Computed values

PBEsol predicts that RbVO2 (#123) has a cell volume per atom of 14.3 Å^3/atom. rev-vdW-DF2 gives ZnO (P4/mmm) (-3% biaxial strain in the (001) plane) (remark: doubtful) a cell volume per atom of 13.5 Å^3/atom. Experiment gives unstrained ZnO (P63mc) a volume of 11.90 Å³/atom (293 K, diffraction). LDA predicts that InGa4As4Sb (#160) has a cell volume per atom of 24.4 Å^3/atom. PW91 predicts that CsVMo2O8 (P-3m1) (at 4 GPa) has a cell volume per atom of 17.2 Å^3/atom. As measured, CsVMo2O8 (P-3m1) at ambient pressure has a volume of 18.45 Å³/atom (diffraction).